First-principles data

Ge5STe4 [Cm]; HSE06@PBE; calculated minimum vertical band gap: 0.973 eV
beta-lithium metatitanate, +1% (100) biaxial strain; PBE; longest O bond length in the first coordination shell: 2.267 Å; relative change in the (100) interplanar spacing: -0.656 %
ZnO [P63/mmc]; r²SCAN+rVV10; ΔE relative to the ZB phase: 296.2 meV per atom
trigonal MgZn7S6Se2 [No. 156], -3% (0001) biaxial strain; PET-OMat-S (machine-learned potential); average volume per atom: 20.5 Å³/atom
beta-ZrSi [Cmcm]; SevenNet-l3i5 (machine-learned potential); average volume per atom: 17.8 Å³/atom [experiment: volume = 17.49 Å³/atom (diffraction)]
trigonal ordered Mg0.2Zn0.8O [No. 156], P3m1 site ordering, fraction of unlike pairs = 20%; PBEsol; average volume per atom: 11.9 Å³/atom
tetragonal La2ScAlO6 [No. 123], at 1.5 GPa; r2SCAN; conduction-band effective mass: 0.58 m0
monoclinic MnFeGe2 [No. 4], [100] axis strained uniaxially by -1.6%; r2SCAN; DOS within ~0.2 eV of E_F: 0.506 states/eV per atom; spin polarization near the Fermi level: -9.31 %; largest atomic spin magnetic moment: 2.684 μB
D022 niobium trialuminide [No. 139], under +0.75% shear between [110] and [001]; PET-OMat-S (machine-learned potential); total energy per atom referenced to zero strain: 0.286 meV per atom; shear stress: 0.748 GPa
ReSTe, two-dimensional structure; PBEsol (remark: doubtful); average nearest-neighbor distance ⟨d_NN⟩: 2.493 Å; thickness between the outermost atoms: 3.546 Å; a: 3.190 Å; average distance from the Re site to its 3 nearest neighbors: 2.346 Å
monoclinic Hg2ZnTe3 [No. 5], +1% (100) biaxial strain; PBEsol; total energy per atom referenced to zero strain: 0.882 meV per atom; mean in-plane stress (negative in compression): 0.478 GPa
rhombohedral HgCdSSe [No. 160]; PBEsol; average volume per atom: 26.9 Å³/atom